{"formula": "Lu10Mn12CuC18", "sg": "I-43m", "xc": "DFT-r2SCAN", "volume [Å³ per atom]": 12.0}
{"formula": "BaAl2Te4", "sg": "No. 125", "xc": "DFT-PBE", "volume [Å³ per atom]": 36.3, "experimental value": "volume = 34.77 Å³/atom (diffraction)"}
{"formula": "Na5Fe4O8", "sg": "No. 1", "xc": "r2SCAN+rVV10", "volume [Å³ per atom]": 12.9}
{"formula": "LiMn2F6", "sg": "No. 15", "xc": "DFT-r2SCAN", "volume [Å³ per atom]": 11.2}